With r²SCAN, we obtain for CaGeO₅Sn in C2/c, #15 an energy above hull of 0.0 meV/atom, a cohesive energy of 5.23 eV/atom, a density of 5.03 g/cm³ and a formation energy with spin-orbit coupling of -2.298 eV/atom.
With r²SCAN+U, we obtain for BaCl₆Np in R-3, #148 a site moments (Np) of 2.88 μB.
Calculations on HfNi₂Zn in Fm-3m, #225 with r²SCAN yield a nearest neighbours (Hf–Ni) of 2.60 Å and a nearest neighbours (Ni–Zn) of 2.60 Å.
With r²SCAN, we obtain for LiEu2IrO6 in P21/c a volume of 12 Å³ per atom. Measurements on it find a volume of 11.73 Å³/atom (diffraction).
Calculations on Pt₂RhZn₈ in Immm, #71 with r²SCAN yield a mean Bader basin volume (Rh) of 17.8 Å³, a mean Bader basin volume (Pt) of 20.7 Å³ and a mean Bader basin volume (Zn) of 12.4 Å³.
With r²SCAN, we obtain for bilayer calcium ruthenate in P2/c, #13 a nearest neighbours (Ru–O) of 1.96 Å and a nearest neighbours (Ca–O) of 2.27 Å.
With r²SCAN, we obtain for TiNbPd6 in P4/mmm a density of 10.7 g/cm³.
Calculations on Ca3Ag8Zn in R3m with r²SCAN yield an interband ε2 (0.5 eV) of 128, an interband ε2 (0.75 eV) of 48, an interband ε2 (1 eV) of 26, an interband ε2 (1.25 eV) of 16, an interband ε2 (1.5 eV) of 10 and an interband ε2 (2 eV) of 6.3.
Calculations on IrPtZr₆ in I4/mmm, #139 with r²SCAN yield a mean Bader charge (Zr) of 0.64 e, a mean Bader charge (Ir) of -2.00 e and a mean Bader charge (Pt) of -1.87 e.
With r²SCAN+rVV10, we obtain for LaPu₂S₆Tl₃ in C2/m, #12 a net moment of 0.0 μB per atom.
Calculations on ordered inverse spinel manganese orthotitanate with r²SCAN+U yield an effective density of valence states at 300 K of 8.2e+19 per cm³, a distance to the next valence band of its spin of 0.00 eV and a distance to the valence top of the other spin of 0.72 eV.
With r²SCAN, we obtain for Rb3ScTa2O8 in P-3m1 a cohesive energy with spin-orbit coupling of 6.01 eV/atom.
Calculations on Bi₂F₈Zn in C2/m, #12 with r²SCAN yield an electron mass (at 13° from c) of 0.62 m_e, an electron mass (at 13° from the normal to the bc plane) of 2.5 m_e and an electron mass (along b) of 3.3 m_e.
Calculations on NiCrTe4 in C2/m with r²SCAN+rVV10 yield a field gradient Vzz (Ni) of 0.84 ×10²¹ V/m², a field gradient's asymmetry (Ni) of 0.84, a quadrupole coupling size (Ni) of 3.30 MHz, a highest NQR line (Ni) of 1.83 MHz, a field gradient Vzz (Cr) of 1.25 ×10²¹ V/m² and a field gradient's asymmetry (Cr) of 0.23.
With r²SCAN, we obtain for D024 Pt₃Ti in P6₃/mmc, #194 a plasma frequency of 1.55 eV, a rms Fermi velocity of 2.74 ×10⁵ m/s, a resistivity times mean free path of 72.1 ×10⁻¹⁶ Ω m², a lowest plasma frequency of 1.37 eV, a highest plasma frequency of 1.84 eV and a resistivity times mean free path along best axis of 50.1 ×10⁻¹⁶ Ω m².
Calculations on AgLa₂Sn₈ in P4/mmm, #123 with r²SCAN yield a permittivity at 633 nm (ε1) of -20 and a permittivity at 633 nm (ε2) of 19.
Calculations on AlFe₆Si in P4/mmm, #123 with r²SCAN (remark: elastically unstable) yield a density of 6.90 g/cm³.
With r²SCAN, we obtain for Sc3RhPdPtGa3 in P-6 a unscreened plasma energy of free electrons of 3.09 eV, a lowest plasmon of 14.30 eV, a sunlight absorbed by an opaque piece of 46 %, a daylight through a 10 nm film of 23 %, a width of hyperbolic range of 0.00 eV and a mean interband ε2 from 800 to 2500 nm of 33.
Calculations on GaMn₂Ta in P4/mmm, #123 with r²SCAN yield a sizes of spin moments (with spin-orbit coupling, Mn) of 2.81 μB, a sizes of spin moments (with spin-orbit coupling, Ta) of 0.79 μB and a net spin moment (with spin-orbit coupling) of 4.23 μB per formula unit.
Calculations on Ba₃Cr₂O₇ in P-1, #2 with r²SCAN+U yield a nearest neighbours (Cr–O) of 1.84 Å and a nearest neighbours (Ba–O) of 2.66 Å.
With r²SCAN+rVV10, we obtain for AgBaI₄Tl in P2₁/m, #11 a quadrupole coupling size (Ba) of 38.1 MHz and a highest NQR line (Ba) of 20.7 MHz.
Calculations on In₄LaMg₆ in P-6m2, #187 with r²SCAN yield a reflectance (450 nm) of 70 %, a reflectance (550 nm) of 66 %, a reflectance (633 nm) of 66 % and a reflectance (650 nm) of 67 %.
With r²SCAN+rVV10, we obtain for La₅Te₄Zn in I4/m, #87 a permittivity at 633 nm (ε1) of -0.77 and a permittivity at 633 nm (ε2) of 5.4.
With r²SCAN, we obtain for Ca₂GeS₄ in P2₁, #4 a mean Bader charge (Ca) of 1.56 e, a mean Bader charge (Ge) of 1.41 e and a mean Bader charge (S) of -1.13 e.